First-principles data

Calculations on Sn3S5Se in P31m with r2SCAN+D3(BJ) yield a volume per atom of 23.6 Å³/atom.

Calculations on As1 Ge4 P3 in I4mm (at 9 GPa) with HSEsol yield a volume per atom of 16.4 Å³/atom.

Calculations on Bi3 In4 P1 in P-43m with PET-OMAD-S (machine-learned potential) yield a volume per atom of 34.4 Å³/atom.

With r2SCAN, we obtain for Cu1 P2 Pd1 Sr2 in P-6m2 (remark: without LO-TO splitting) a highest Γ-point phonon frequency of 305 cm^-1.

Calculations on Al2 As1 Ga2 N2 Sb1 in Pmm2 with HSE06 (remark: doubtful: the cell and its end members may not have kept one structure) yield a mixing energy relative to Al<sub>4</sub>N<sub>2</sub>AsSb and Ga<sub>4</sub>N<sub>2</sub>AsSb in the Pmm2 structure of -64.43 meV/atom.

With r2SCAN, we obtain for Mg1 S3 Se1 Zn3 in Amm2 (-3% biaxial strain in the (001) plane, other dimensions held) a mean nearest-neighbour distance of 2.315 Å, a shortest Se–neighbor distance in the first coordination shell of 2.397 Å and a longest Se bond length in the first coordination shell of 2.408 Å.

Calculations on rock salt GeC with GFN1-xTB (tight binding) yield a volume per atom of 10.6 Å³/atom.

With EAM (force field), we obtain for NiAu4Ag in P4/mmm (remark: without LO-TO splitting) a highest Γ-point phonon frequency of 192 cm^-1.

Calculations on Fe5 Hf1 in F-43m with r2SCAN yield a lattice parameter along the a axis of 6.838 Å, a mass density of 9.508 g/cm³, a mean nearest-neighbour distance of 2.551 Å, a shortest Fe–neighbor distance in the first coordination shell of 2.409 Å and a longest Fe bond length in the first coordination shell of 2.961 Å.

With LDA, we obtain for Mn1 O3 Pb2 in Immm (remark: not the ground state) a DOS near E<sub>F</sub> (about ±0.2 eV) of 0.223 states/eV per atom, a spin polarisation near the Fermi level of -6.52 % and a maximum local spin moment of 3.139 μ_B.

Calculations on delafossite PtCoO<sub>2</sub> (-1.5% biaxial strain in the (10-10) plane) with r2SCAN+SOC yield a strain energy E<sub>s</sub> of 8.696 meV/atom and a mean in-plane normal stress in the tension-positive convention of -9.263 GPa.

With HSE06, we obtain for Al2 In1 O6 Sc1 in P-3m1 a volume per atom of 10.6 Å³/atom.

Calculations on cubic LiZnSb with LDA yield a min. optical phonon freq. at Γ (imag. as negative) of 159.5 cm^-1.

Calculations on C4 Si3 Zr1 in Amm2 with PBEsol on HSE06 bands with spin–orbit coupling yield an electron mobility averaged over all directions at 300 K of 540.4 cm²/Vs and an isotropically averaged hole mobility (T = 300 K) of 31.39 cm²/Vs.

Calculations on Au2 In2 S3 Se1 in Cm with TASK yield a direction-averaged hole mass m<sub>h</sub> (harmonic mean) of 0.784 m_e.

Calculations on As3 Ga1 In6 Sb4 in Cm (at 1 GPa) with PBEsol (remark: without LO-TO splitting) yield a highest Γ-point phonon frequency of 235 cm^-1.

Calculations on As1 I1 Sr2 in R-3m with PBEsol yield a volume per atom of 34.6 Å³/atom.

With r2SCAN, we obtain for Cl6 Cu1 Na2 Sn1 in R3 a min. optical phonon freq. at Γ (imag. as negative) of 77.82 cm^-1.

With PBEsol, we obtain for In1 S1 in Pnnm a static ε<sub>r</sub> of 18.6.

With HSE06, we obtain for Ba3Mg3AsP2H3 in R3 a computed smallest valence-to-conduction band gap at the same k-point of 2.941 eV.

Calculations on Cd1 Mg1 S4 Zn2 in P-42m with evGW0@r2SCAN yield a computed band gap of 3.62 eV.

Calculations on Ir1 Ni1 Si2 Zr1 in I-4m2 with PBEsol yield a min. optical phonon freq. at Γ (imag. as negative) of 137.0 cm^-1.

Calculations on Li2 O1 in Pnma (+1.6% uniaxial strain along [100]) with LC-ωPBE yield a computed band gap of 13.20 eV. Experiment gives unstrained Li2 O1 (Fm-3m) an optical gap of 6.6 eV (optical absorption).

Calculations on Al5 As2 Sb3 in Cm (+2.25% biaxial strain in the (001) plane) with PBEsol yield a volume per atom of 27.2 Å³/atom.

With PET-OMat-S (machine-learned potential), we obtain for As2 B1 In5 Sb4 in P3m1 a formation energy of 0.13 eV atom⁻¹.

With HSE06, we obtain for Al1 Au3 Sc4 in R-3m (at 3 GPa) a computed band gap of 0.00 eV.

With HSE06+D3(BJ), we obtain for 1T-HfSe<sub>2</sub> in P-3m1 (-3.6% biaxial strain in the (0001) plane, other dimensions held) a computed band gap of 0.52 eV. Experiment gives unstrained HfSe2 (P-3m1) a band gap of 1.31 eV (20 K, transmittance and thermoreflectance).

With DD-PBE0, we obtain for Br2 Cl1 Rh1 in C2/m a computed band gap of 2.91 eV.

With DD-r2SCANH, we obtain for Be1 Te4 Zn3 in P-4m2 a computed band gap of 2.98 eV.

Calculations on Cs3RbAu2Sb2 in Pm with EV93 yield a computed band gap of 1.34 eV.

Calculations on chalcopyrite CuGaTe<sub>2</sub> (+1.5% uniaxial strain along [001], other dimensions held) with rVV10 yield a computed band gap of 0.17 eV. In experiments on CuGaTe2 (I-42d), the band gap is 1.24 eV (300 K, p-type).

Calculations on K1 Li1 O1 in P4/nmm with PBEsol yield a bulk modulus of 36 GPa.